Simulation summary

1:2 ordered perovskite barium magnesium tantalum oxide, external pressure of 9 GPa; DFT-HSE06; volume 12.9 Å³/atom; vs expt.: Ba3MgTa2O9 (P-3m1) at ambient pressure: volume 13.65 Å³/atom (diffraction)
PbCu₃Te₂Se₂ [Fmm2]; DFT-HSE06; volume 25.8 Å³/atom
triiron carbide [P6₃22]; PET-OMat-S (machine-learned potential); volume 10.1 Å³/atom; vs expt.: Fe3C (Pnma): volume 9.71 Å³/atom (diffraction)
Zr₃PdNiCuAl₃ [P-6], +0.75% isotropic strain within the (11-20) plane; DFT-PBEsol; volume 16.5 Å³/atom
Ni₆Ag₂SnPb₁₁ [Pm]; DFT-PBEsol; volume 21.8 Å³/atom
Y₅Cu₄Ga [P4/mmm], uniaxial strain ε = -2.4% along [001]; DFT-r2SCAN; volume 20.9 Å³/atom
cadmium germanium diarsenide [P-4m2]; DFT-PBEsol; volume 25.2 Å³/atom
In₄GaAlAs₆ [Cm], +0.8% isotropic strain within the (001) plane; DFT-PBEsol; volume 26.6 Å³/atom
CaWO₃ [Imma]; SevenNet-0 (machine-learned potential); volume 12.9 Å³/atom
Hg₃Zn₄Te₇ [Cm]; DFT-r2SCAN; volume 31.3 Å³/atom
Ti2Ni7 [Fmmm]; PET-OMat-S (machine-learned potential); volume 11.9 Å³/atom
NaTlGeF₆ [F-43m]; DFT-PBEsol; volume 15.8 Å³/atom